Calculated properties

At the DFT-HSE06 level, Al4 Cu3 Ru1 (P4/mmm, no. 123) shows an average DOS within approximately ±0.2 eV of the Fermi level of 0.302 states/eV per atom, a VRH shear modulus G of 57.22 GPa, a Hill-averaged Young's modulus of 151.5 GPa, a C11 of 255.7 GPa, a C12 of 47.00 GPa and a C13 of 127.3 GPa. According to DFT (LDA), MgCd2Ni2O5 (Cm) (remark: doubtful: it includes the strain energy of another functional's geometry) has a formation enthalpy of -1.4 eV/atom. At the DFT-PBEsol level, As2 Bi1 Li12 P1 (Imm2, no. 44) (-3.6% strain applied along the [010] axis) shows a V/N of 16 Å3/atom. According to PBEsol+D3(BJ), LaSO (Cmce) (-3.6% biaxial strain in the (010) plane) (remark: doubtful) has a hole effective mass (harmonic mean over directions) of 1.057 m_0. At the DFT-PBEsol level, InAl2 (I4/mmm) shows an average DOS within approximately ±0.2 eV of the Fermi level of 0.415 states/eV per atom and a mean carrier speed at the Fermi energy of 11.74 10⁵ m/s. According to optB88-vdW, Bi1 O2 (C2/c, no. 15) (biaxial ε_∥ = -3%, (100) plane) has a calculated E_gap of 1.5 eV. In experiments on unstrained Bi1 O2 (C2/c), the optical gap is 2.0 eV (at an unstated temperature). At the SevenNet-0 (machine-learned potential) level, Co4 Mo1 Nb1 Ni2 (Cmmm, no. 65) shows a formation enthalpy of -0.1 eV/atom. At the MACE-MPA-0 (machine-learned potential) level, TiZrCr (Imma) shows a K_0 of 124 GPa.